Simulation summary

rVV10 gives SiBiTe3 (R-3) a calculated VBM–CBM gap of 0.45 eV. In the lab, it shows a band gap of 0.25 eV (infrared absorption edge).

r²SCAN+SOC predicts that TiRuAl4 (Cmmm) has a calculated VBM–CBM gap of 0.00 eV.